Calculated properties

With r²SCAN+SOC, we obtain for rhombohedral Cl3H4NPb in R3, #146 a volume of 19.5 Å³ per atom.
Calculations on tetragonal AgInMg2Se4 in I-42m, #121 ((100)-plane biaxial strain: -0.75%) with DD-r²SCANH yield a computed band gap of 2.69 eV.
With GGA-PBEsol, we obtain for trigonal HfN3TiZr in P-3m1, #164 (remark: without LO-TO splitting) a top optical phonon of 558 cm⁻¹.
Calculations on orthorhombic ordered BaSe0.25Te0.75 in Cmmm, #65 with DFT-LDA (remark: doubtful: it includes the strain energy of another functional's geometry) yield an energy of formation of -1.84 eV per atom.
With r²SCAN, we obtain for cubic AuBa2P in Fm-3m, #225 a lattice constant a of 7.877 Å, a density of 6.832 g/cm³ and a mean distance to the nearest neighbour of 3.411 Å.
With r²SCAN, we obtain for AuBiS2 in R-3m a mean electron mass of 0.26 electron masses.
With r²SCAN, we obtain for rhombohedral Be3HgS3Se in R3m, #160 a volume of 17.6 Å³ per atom.
Calculations on tetragonal AlPS4 (aluminum thiophosphate) in I-4, #82 ((001)-plane biaxial strain: -2%) with HSE yield a computed band gap of 3.49 eV.
With TASK, we obtain for trigonal B2GaNP2 in P3m1, #156 a mean electron mass of 0.23 electron masses.
With GGA-PBEsol, we obtain for orthorhombic AlPt2Sr2 in Immm, #71 (at the lattice parameters of Sr2Pt2Sn) a resistivity at 300 K of 19.6 μΩ cm.
Calculations on Mg2Zn4SSe2Te3 in Pm with MACE-MPA-0 (machine-learned potential) yield an energy of formation of -0.74 eV per atom.
In experiments on Ba2BiTaO6 (R-3), the band gap is 3.2 eV (film, 40 nm, optical absorption). With revTPSS, we obtain for Ba2BiTaO6 in R-3 (at 20 GPa) a computed band gap of 2.11 eV.